monoclinic Ga5AlN5P [Cm]; PBE; cell volume per atom: 12.9 Å^3/atom
monoclinic Ga8Te3Se3S2 [Pm]; PBE+D3(BJ); cell volume per atom: 25.9 Å^3/atom
trigonal InBNP [P3m1]; PBE+D3; cell volume per atom: 14.0 Å^3/atom
Fe3Ni2 [C2/m], +1.2% biaxial strain in the (100) plane; EAM (force field); cell volume per atom: 11.2 Å^3/atom
monoclinic ordered MoS0.75Te1.25 [Cm], -3.6% [010] uniaxial strain; rVV10; cell volume per atom: 23.3 Å^3/atom
CrTaO4 [I41md], spins alternating (001) planes; PBEsol; cell volume per atom: 10.7 Å^3/atom
cubic K2WAgBr6 [Fm-3m], at 1 GPa; vdW-DF-C09; cell volume per atom: 28.4 Å^3/atom
monoclinic Mo4S3Se4Te [Cm]; PBE+D3(BJ); cell volume per atom: 19.4 Å^3/atom
trigonal PdNiIn3 [P3m1], +0.75% [0001] uniaxial strain; PET-OMAD-S (machine-learned potential); cell volume per atom: 18.6 Å^3/atom
cubic NdVO3 [Pm-3m], at 6 GPa; PBEsol; cell volume per atom: 10.7 Å^3/atom; vs experiment: NdVO3 (Pm-3m) at ambient pressure: volume 11.77 Å³/atom (diffraction)
orthorhombic Ti2NbCo2Al3 [Pmm2]; PBE; cell volume per atom: 14.6 Å^3/atom
cubic Mg3Mn [Pm-3m]; PBEsol; cell volume per atom: 19.2 Å^3/atom
monoclinic ordered Cd0.5Zn0.5S [Pm]; PET-OMat-S (machine-learned potential); cell volume per atom: 23.1 Å^3/atom
tetragonal PbTiO3 [P4mm], under biaxial strain of -1.2% in the (110) plane; PBE; cell volume per atom: 13.7 Å^3/atom; vs experiment: unstrained PbTiO3 (P4mm): volume 12.67 Å³/atom (158 K, diffraction)
B1 ScN; r2SCAN+rVV10; cell volume per atom: 11.3 Å^3/atom; vs experiment: volume 10.94 Å³/atom (diffraction)
MnAs [F-43m]; MACE-MPA-0 (machine-learned potential); cell volume per atom: 23.4 Å^3/atom; vs experiment: MnAs (Pnma): volume 16.73 Å³/atom (diffraction)
trigonal TiMoSeTe3 [P3m1], -1.5% [11-20] uniaxial strain; rev-vdW-DF2; cell volume per atom: 24.9 Å^3/atom
InGeSbTe4 [I-4m2], at 2 GPa; r2SCAN; cell volume per atom: 29.9 Å^3/atom
hexagonal Zr3W2Si3 [P6_3/mcm]; PBEsol; cell volume per atom: 16.7 Å^3/atom
NdZn2Si2 [I4/mmm], at 2 GPa; SevenNet-l3i5 (machine-learned potential); cell volume per atom: 18.0 Å^3/atom
Au3Ag3Sb2 [Pmm2]; PBEsol; cell volume per atom: 19.2 Å^3/atom
zinc-blende AlP [F-43m]; PBEsol; cell volume per atom: 20.5 Å^3/atom
rhombohedral In5Ga2PAs6 [R3m], under biaxial strain of +0.75% in the (0001) plane; GFN1-xTB (tight binding); cell volume per atom: 26.3 Å^3/atom
zinc-blende CdS; LDA; cell volume per atom: 24.1 Å^3/atom; vs experiment: volume 24.81 Å³/atom (diffraction)